crystal, symmetry, method, remark, result, measured
Rb₂MgGeO₄, "I-4, #82", DFT (LDA), -, bulk modulus 68 GPa, -
SnSi₂Ge₃, "I-4m2, #119", hybrid DFT (HSE06), -, calculated band gap 0.8 eV, -
LiBSiS₄, "I-4, #82", TASK, -, calculated band gap 4.2 eV, -
scheelite-type ScVO₄, -, hybrid DFT (HSE06), -, calculated band gap 4.1 eV, "ScVO4 (I41/amd): optical gap 3.49 eV (77 K, lowest band of the luminescence excitation spectrum)"
CaSnO₃, "C2/m, #12", evGW0@r2SCAN, -, calculated band gap 4.5 eV, CaSnO3 (orthorhombic perovskite): band gap 4.4 eV
BaSn₃O₄, "P-62c, #190", MACE-MPA-0 (machine-learned potential), -, lowest optical phonon at the zone centre (negative if imaginary) 50.79 cm⁻¹, -
ordered Ti₀.₅Zr₁.₅Cu, "P4mm, #99", DFT (r2SCAN), -, lattice constant a 3.152 Å; lattice constant c 11.03 Å; density 6.802 g/cm³; mean distance to the nearest neighbour 2.788 Å; mean distance from Ti to its 13 nearest neighbours 2.948 Å, -
NbCo4Al, F-43m, SG4, without LO-TO splitting, highest zone-center phonon 408 cm⁻¹, -